First-principles data

Formula  Space group  Case  Functional  Remark  Result  experiment
Ag₂ZnTiO₄  P3̄m1, No. 164  -  MACE-MPA-0 (machine-learned potential)  -  shear modulus (Hill average) 37.57 GPa; Young's modulus (Hill average) 101.3 GPa; elastic constant C11 171.9 GPa; elastic constant C12 67.88 GPa; elastic constant C13 68.24 GPa; elastic constant C33 268.9 GPa  -
Zr2SSe3  P-3m1  P-3m1 order with 25% unlike pairs  PBE+D3(BJ)  -  shear modulus (Hill average) 27.03 GPa; Young's modulus (Hill average) 65.47 GPa; highest zone-centre vibration of the computed cell 316.9 cm⁻¹; energy relative to the P3m1 order 0.004 meV/atom  -
CuPt-ordered Ga₀.₅Al₀.₅As  -  -  GFN1-xTB (tight binding)  -  shear modulus (Hill average) 29.04 GPa; Young's modulus (Hill average) 75.23 GPa; Poisson's ratio (Hill average) 0.295; Vickers hardness (empirical estimate) 4.385 GPa; longitudinal speed of sound in a polycrystal 4.722 km/s; transverse speed of sound in a polycrystal 2.545 km/s  -
B1 aluminum nitride  -  -  PBEsol  -  shear modulus (Hill average) 233.2 GPa; Young's modulus (Hill average) 540.5 GPa; elastic constant C11 464.3 GPa; elastic constant C12 164.2 GPa; elastic constant C44 313.3 GPa  AlN (P63mc): shear modulus = 130 GPa (polycrystal, ultrasonic); AlN (hexagonal, P63mc): Young's modulus = 350 GPa (ceramic, approximate)
InGaAlN₃  Cm, No. 8  -  PET-OMat-S+D3(BJ) (machine-learned potential)  -  shear modulus (Hill average) 86.39 GPa; Young's modulus (Hill average) 219.9 GPa; Poisson's ratio (Hill average) 0.273; Vickers hardness (empirical estimate) 13.04 GPa; longitudinal speed of sound in a polycrystal 7.008 km/s; transverse speed of sound in a polycrystal 3.918 km/s  -
BaPbHf2O6  P4/mmm  -  SevenNet-0 (machine-learned potential)  -  shear modulus (Hill average) 87.03 GPa; Young's modulus (Hill average) 222.1 GPa; elastic constant C11 306.0 GPa; elastic constant C12 97.03 GPa; elastic constant C13 92.37 GPa; elastic constant C33 309.4 GPa  -
Pd₂CuBi  P6̄m2, No. 187  -  PET-MAD-S 1.6 (machine-learned potential)  -  shear modulus (Hill average) 14.61 GPa; Young's modulus (Hill average) 41.95 GPa; elastic constant C11 114.1 GPa; elastic constant C12 107.5 GPa; elastic constant C13 91.87 GPa; elastic constant C33 176.0 GPa  -
Au₃Cu₃Sn₅Sb  P3m1, No. 156  -  MACE-MPA-0 (machine-learned potential)  -  shear modulus (Hill average) 17.32 GPa; Young's modulus (Hill average) 47.94 GPa; elastic constant C11 88.42 GPa; elastic constant C12 65.46 GPa; elastic constant C13 51.51 GPa; elastic constant C33 106.3 GPa  -
ordered Ba₀.₅Sr₀.₅TaO₃  Amm2, No. 38  -  SevenNet-0 (machine-learned potential)  -  shear modulus (Hill average) 52.62 GPa; Young's modulus (Hill average) 138.6 GPa  -
TiSn3S7Se  P3m1  -  PET-OMat-S+D3(BJ) (machine-learned potential)  -  shear modulus (Hill average) 19.86 GPa; Young's modulus (Hill average) 50.75 GPa; elastic constant C11 128.4 GPa; elastic constant C12 38.37 GPa; elastic constant C13 11.99 GPa; elastic constant C33 35.55 GPa  -
Ag2PdSn  Pm  -  MACE-MPA-0 (machine-learned potential)  -  shear modulus (Hill average) 20.69 GPa; Young's modulus (Hill average) 57.25 GPa  -
ordered In₀.₅Ga₀.₅As  P4̄m2, No. 115  on the lattice of InGaSb2  r2SCAN  -  shear modulus (Hill average) 24.62 GPa; Young's modulus (Hill average) 49.50 GPa; elastic constant C11 50.35 GPa; elastic constant C12 -3.82 GPa; elastic constant C13 2.56 GPa; elastic constant C33 46.82 GPa  -
ordered CoP₀.₅Sb₀.₅  P6̄m2, No. 187  -  PET-OMat-S (machine-learned potential)  -  shear modulus (Hill average) 49.42 GPa; Young's modulus (Hill average) 133.8 GPa; elastic constant C11 209.7 GPa; elastic constant C12 125.7 GPa; elastic constant C13 120.9 GPa; elastic constant C33 217.1 GPa  -
CdZn5Te6  P3m1  -  Stillinger-Weber (force field)  -  shear modulus (Hill average) 20.34 GPa; Young's modulus (Hill average) 53.77 GPa; elastic constant C11 81.97 GPa; elastic constant C12 38.13 GPa; elastic constant C13 33.74 GPa; elastic constant C33 78.04 GPa  -
ordered Sn₀.₅Si₀.₅O₂  Cmmm, No. 65  -  PET-MAD-S 1.6 (machine-learned potential)  -  shear modulus (Hill average) 139.3 GPa; Young's modulus (Hill average) 353.2 GPa  -
Ti₂W₂NiCu₃  I4mm, No. 107  -  EAM (force field)  doubtful: it relaxed to a cell whose proportions differ from the given one's by over 8%  shear modulus (Hill average) 65.53 GPa; Young's modulus (Hill average) 173.2 GPa; elastic constant C11 285.6 GPa; elastic constant C12 81.08 GPa; elastic constant C13 135.2 GPa; elastic constant C33 188.0 GPa  -